Simulation summary

Cd5ZnSeS3Te2 [Cm] (-2% biaxial strain in the (010) plane) was studied in PET-OMAD-S (machine-learned potential), where its average volume per atom equals 26.8 Å^3/atom.

Cu$_2$InGaS$_4$ [I$\bar{4}$] was studied in DFT-LDA, where its average volume per atom equals 20.6 Å^3/atom.

Within rSCAN, In [Im-3m] is found to have an average volume per atom of 26.4 Å^3/atom. In the lab, In (I4/mmm) shows a volume of 26.02 Å³/atom (diffraction).

Within BEEF-vdW, Cs$_6$Au$_4$BrCl [I4/mmm] is found to have an average volume per atom of 44.1 Å^3/atom.

Within TM, Mg$_6$SnS$_8$ [Fm$\bar{3}$m] is found to have an average volume per atom of 18.5 Å^3/atom.

Within PET-OMat-S (machine-learned potential), PtTe$_5$ [P$\bar{1}$] (remark: doubtful) is found to have an average volume per atom of 30.0 Å^3/atom.

In$_2$O$_3$ [Pnnm] was studied in r²SCAN, where its average volume per atom equals 18.0 Å^3/atom. Experiment gives In2O3 (R-3c) a volume of 12.61 Å³/atom (diffraction).

Mn$_2$N [Pnnm] was studied in r2SCAN+rVV10, where its average volume per atom equals 9.9 Å^3/atom.

BaCaMo$_4$O$_8$ [Amm2] was studied in GGA-PBEsol, where its average volume per atom equals 11.6 Å^3/atom.

Within r²SCAN, SrMg$_3$SnN$_4$ [Cm] (+1.5% biaxial strain in the (001) plane) is found to have an average volume per atom of 14.3 Å^3/atom.

Within SevenNet-0 (machine-learned potential), CdBe7S5Se3 [P3m1] (+1% biaxial strain in the (0001) plane) is found to have an average volume per atom of 17.0 Å^3/atom.

Eu$_2$FeH$_6$ [Fm$\bar{3}$m] (-0.5% biaxial strain in the (001) plane) was studied in GGA-PBEsol, where its average volume per atom equals 10.0 Å^3/atom.